Calculated properties

We ran DSH on monoclinic LuFCl2 (C2/c) (pressure: 8 GPa) and found that its computed band gap is 7.9 eV.
When PdPt3Zn4 (P4/mmm) (on the lattice of PdAu3Zn4) is calculated with HISS, the computed band gap is 0.0 eV.
We ran WC on BaAs (P-62m) and found that its computed band gap is 0.2 eV.
We ran DD-r2SCANH on monoclinic Cs3NaAuI2Cl (Pm) and found that its computed band gap is 5.3 eV.
When tetragonal RuRh2Pt (I-4m2) (uniaxially strained by +1% along [001]) is calculated with HSE06, the computed band gap is 0.0 eV.
When tetragonal YSi2TaO8 (I-4m2) is calculated with SG4, the computed band gap is 3.5 eV.
When CsSnTe2S (P1) is calculated with HSE06, the computed band gap is 1.4 eV.
We ran optB88-vdW on monoclinic Ge7C (Pm) and found that its computed band gap is 0.0 eV.
We ran mTASK on tetragonal ScGa2AlN4 (P-42m) (-0.8% isotropic strain within the (100) plane) and found that its computed band gap is 3.7 eV.
When rhombohedral GaBiSbInO6 (R3) (pressure: 2 GPa) is calculated with HSE06, the computed band gap is 4.3 eV.
We ran PBEsol on gamma-Ge3N4 (uniaxially strained by +2% along [001]) and found that its computed band gap is 2.0 eV.
We ran LDA on rhombohedral Pd3O8 (R-3) and found that its computed band gap is 0.0 eV.
When CdI2-type HfSe2 (applied [1-100]–[11-20] shear of +5.4%) is calculated with vdW-DF3-opt1 (remark: doubtful: the gap is so narrow that the bands may be crossed or inverted), the computed band gap is 0.1 eV. Experimentally, unstrained HfSe2 (1T octahedral layered, P-3m1) has a band gap of 1.13 eV.
We ran HSE06 on tetragonal Ir2InAl (P4/mmm) and found that its computed band gap is 0.0 eV.
When Ba8Zn3Cd (C2/m) is calculated with HISS, the computed band gap is 0.0 eV.
We ran HSE12 on Pb4Si3C (P3m1) and found that its computed band gap is 0.0 eV.
When orthorhombic NiCd3O4 (Pmmm) is calculated with MS-PBEl, the computed band gap is 0.0 eV.
We ran HSE06 on rhombohedral In2Al5As4P3 (R3m) and found that its computed band gap is 1.4 eV.
When Cd2InPN4 (Pmn21) (on the lattice of Mg2InPN4) is calculated with HSE06, the computed band gap is 2.1 eV.
We ran AK13 on orthorhombic MgZnSiO4 (Imma) and found that its computed band gap is 4.4 eV.
When trigonal B6P2AsSb3 (P3m1) (-2.4% isotropic strain within the (10-10) plane) is calculated with HSE06, the computed band gap is 0.3 eV.
When tetragonal Cd4AsPAt2 (I-4) is calculated with r2SCAN-L, the computed band gap is 0.7 eV.
When triclinic CdAl5 (P-1) is calculated with HSE06, the computed band gap is 0.0 eV.
When tetragonal HfSnS4 (I-4) is calculated with evGW0@PBEsol, the computed band gap is 3.1 eV.